Mg2BeCd3Te6 (P3m1), -1.5% biaxial strain in the (0001) plane | r2SCANh | theoretical bandgap energy: 2.1 eV
In3Al2PSb4 (C2), -3% biaxial strain in the (001) plane | mTASK | theoretical bandgap energy: 1.5 eV
PbAg2GeO4 (I222, No. 23) | DFT-PBEsol | theoretical bandgap energy: 0.6 eV
Ta3Ru4Ti (I4/mmm, No. 139) | r2SCAN+rVV10+SOC | theoretical bandgap energy: 0.0 eV
In2S (P6_3/mmc, No. 194) | SCAN | theoretical bandgap energy: 0.0 eV
Ti2Nb3Ru5 (P4/mmm, No. 123), at 5 GPa | DFT-HSE06 | theoretical bandgap energy: 0.0 eV
Ni3Au2CuSn2 (Pm, No. 6) | WC | theoretical bandgap energy: 0.0 eV
TlHgSbBr6 (P312) | vdW-DF3-opt2 | theoretical bandgap energy: 1.8 eV
Zr5TaGe4 (P4/m, No. 83) | DFT-PBEsol | theoretical bandgap energy: 0.0 eV
TaZr2TiN2 (Amm2, No. 38) | mBEEF | theoretical bandgap energy: 0.0 eV
HfZr4In (Cmmm, No. 65) | r2SCAN+SOC | theoretical bandgap energy: 0.0 eV
B4P2BiSb (P3m1, No. 156) | DFT (LDA) | theoretical bandgap energy: 0.0 eV
Pt8SbP2 (C2/m, No. 12) | DFT-HSE06 | theoretical bandgap energy: 0.0 eV
ordered Sc0.5In0.5N (P3m1, No. 156), -2.4% uniaxial strain along [0001] | r2SCAN+rVV10 | theoretical bandgap energy: 1.2 eV
CaTiN2 (I-42d, No. 122) | DFT-HSE06 | theoretical bandgap energy: 3.8 eV
VW3Se8 (Pmm2, No. 25) | TASK | theoretical bandgap energy: 0.0 eV
TiNb (Pmm2) | DFT-PBEsol | theoretical bandgap energy: 0.0 eV
ZnIn4P4Te (R3m, No. 160) | DFT-HSE06 | theoretical bandgap energy: 1.2 eV
BaBiBS4 (C2/m) | DFT-HSE06 | theoretical bandgap energy: 2.9 eV; vs expt.: band gap 2.34 eV (experimental value quoted from Geng et al.)
SiSe2 (C222_1, No. 20) | DFT-HSE06 | theoretical bandgap energy: 2.9 eV; vs expt.: SiSe2 (phase not stated): band gap 2.4 eV
C6H6S6 (P2_1/c, No. 14), +2.4% uniaxial strain along [010] | r2SCAN+D4 | theoretical bandgap energy: 2.6 eV
C3Te2 (Cmce, No. 64), at 4 GPa | vdW-DF | theoretical bandgap energy: 0.0 eV
Co3NiGe4 (Pm, No. 6) | DFT-PBEsol | theoretical bandgap energy: 0.0 eV
ordered PtS0.2Se0.8Te (P3m1, No. 156) | rev-vdW-DF2 | theoretical bandgap energy: 0.0 eV